Computed values

We ran GGA-PBE on TaSi5C6 (P3m1) ((0001) in-plane biaxial strain of +2%) and found that its density of states within about 0.4 eV of the Fermi level is 0.171 states/eV per atom and its mean in-plane stress, positive in tension is 9.604 GPa. We ran GFN1-xTB (tight binding) on LiPd7 (Fm-3m) and found that its volume is 15.3 Å³ per atom. We ran Stillinger-Weber (force field) on Cd3Zn3S5Se (Cm) ((001) in-plane biaxial strain of -0.5%) and found that its energy relative to the unstrained cell is 0.491 meV/atom and its mean in-plane stress, positive in tension is -0.692 GPa. When ordered In0.5Ga0.5Se (P4/mmm) is calculated with MACE-MPA-0 (machine-learned potential), the elastic constant C44 is 17.73 GPa, the Poisson's ratio (Hill average) is 0.301, the longitudinal speed of sound in a polycrystal is 3.643 km/s, the transverse speed of sound in a polycrystal is 1.944 km/s and the elastic Debye temperature is 224.0 K. We ran LDA (VWN) on beta-GaS (P63/mmc) (+3% biaxial strain in the (0001) plane, other dimensions held) and found that its calculated smallest direct gap is 0.820 eV. In the lab, unstrained GaS (hexagonal, P63/mmc) shows a smallest direct gap of 3.05 eV. When PbMgSeTe (R3m) is calculated with GGA-PBE, the mean electron effective mass is 0.23 electron masses. When ScInO3 (R3c) is calculated with GGA-PBEsol, the mean electron effective mass is 0.39 electron masses. When Ba2ZnMoO6 (Fm-3m) (external pressure of 8 GPa) is calculated with HSE06@PBE, the calculated band gap is 4.08 eV. We ran PET-MAD-S 1.6 (machine-learned potential) on PdS (P6_3/mmc) and found that its formation energy is -0.28 eV per atom. In experiments on PdS (P42/m), the formation enthalpy is -75 kJ/mol. We ran PET-MAD-S 1.6 (machine-learned potential) on ordered Cd0.5Hg0.5S (R3m) (-0.5% strain applied along the [11-20] axis) (remark: without LO-TO splitting) and found that its highest zone-center phonon frequency is 290 cm⁻¹. We ran DFT-LDA on Ga7As6Sb (I-4m2) ((001) in-plane biaxial strain of -1.6%) (remark: doubtful: the gap is so narrow that the bands may be crossed or inverted) and found that its calculated band gap is 0.07 eV. When RbCuMnS2 (I-4m2) ((100) in-plane biaxial strain of +0.5%) is calculated with GGA-PBEsol, the volume is 20.3 Å³ per atom. We ran HSE06@PBE on SiZrO4 (P2_1) and found that its calculated band gap is 4.33 eV. Experiment gives SiZrO4 (body-centred tetragonal, I41/amd) a band gap of 6.5 eV (approximate experimental value). When KNaHI (P4mm) is calculated with r2SCAN meta-GGA, the elastic constant C33 is 27.87 GPa, the elastic constant C44 is 0.47 GPa and the Poisson's ratio (Hill average) is 0.367. We ran MACE-MPA-0 (machine-learned potential) on HfGeSi2O8 (I-4m2) ((001) in-plane biaxial strain of -2%) and found that its volume is 10.0 Å³ per atom. We ran BLYP on TiTaAl2 (P4/mmm) and found that its volume is 17.1 Å³ per atom. We ran GGA-PBE on LiYCu4 (F-43m) (-2.25% uniaxial strain along [110]) and found that its volume is 15.3 Å³ per atom. We ran DFT-LDA on ordered In0.75Ga0.25Se (P3m1) ((0001) in-plane biaxial strain of -1%) and found that its mean electron effective mass is 0.06 electron masses. When Cu2SnS3 (Cc) (-2.4% strain applied along the [010] axis) is calculated with revPBE, the calculated band gap is 0.00 eV. We ran PET-OMat-S (machine-learned potential) on SnGe2Si3N8 (C2/m) (uniaxially strained by +3.6% along [100], zero transverse strain) and found that its energy relative to the unstrained cell is 18.94 meV/atom and its uniaxial stress, positive in tension is 16.25 GPa. When Al2PAs (R3m) is calculated with mBJ, the mean electron effective mass is 0.37 electron masses. When ordered Cs0.5Na0.5Cl (R-3m) is calculated with HSE06@PBE, the calculated band gap is 5.85 eV. We ran DFT-LDA on Sb3B5N8 (P3m1) (on the lattice of Al3B5N8) and found that its density of states within about 0.4 eV of the Fermi level is 0.112 states/eV per atom. When RbSn2P3O12 (R-3) (+1.6% strain applied along the [0001] axis) is calculated with PET-MAD-S 1.6 (machine-learned potential), the volume is 13.5 Å³ per atom. When unstrained RbSn2P3O12 (R-3) is measured, the volume is 13.39 Å³/atom (293 K, diffraction).